Simulation summary

formula & symmetry & method & remark & result & measured \\
\hline
triclinic O12 Pb4 Ti1 Zr3 & P1, No. 1 & r2SCAN & - & calculated band gap 3.20 eV & - \\
hexagonal Ca3 Cr1 S5 & P6_3/mcm, No. 193 & r2SCAN & - & net magnetic moment 0.00 μB/atom & - \\
rhombohedral Ga1 Ge2 Sb1 & R3m, No. 160 & r2SCAN & - & density 5.40 g/cm³; energy above competing phases 61 meV/atom; cohesive energy 3.34 eV/atom; states at Fermi level 0.02 per eV per atom & - \\
orthorhombic Bi3 Ca6 O1 & Cmc2_1, No. 36 & r2SCAN+rVV10 & the magnetic order is undecided & largest atomic moment 0.03 μB; magnetisation 0.02 T; size of the spin polarisation at Fermi level 13 % & - \\
monoclinic B3 Bi1 Cd4 O10(010) slab & Cm, No. 8 & r2SCAN & - & surface energy 1.57 J/m2 & - \\
cubic Ga5 La3 O12 & Ia-3d, No. 230 & r2SCAN with the gap of HSE06, with independent particles & - & highest principal long-wave refractive index 1.92; energy of the single oscillator that stands for its dispersion 10.5 eV & - \\
tetragonal Au1 Tl8(100) slab & I4/mmm, No. 139 & PBEsol & - & surface energy 0.31 J/m2 & - \\
thortveitite-type Sc2Si2O7 & - & Boltzmann equation in the hybrid HSE06 & - & share of the lattice thermal conductivity that is tunnelling between modes at 300 K by the Boltzmann equation in HSE06 3.90 %; ratio of the lattice thermal conductivity in HSE06 at 300 K in the best direction to that in the worst 1.15; lattice thermal conductivity in HSE06 at 300 K in the worst direction 10.06 W/(m K); mean width of the phonons, as a share of their frequency, in HSE06 at 300 K 1.7 %; mean lattice thermal conductivity at 300 K by the Boltzmann equation in HSE06 10.74 W/(m K) & thermal conductivity 9.3 W/(m K) (polycrystal, 295 K, steady-state thermoreflectance) \\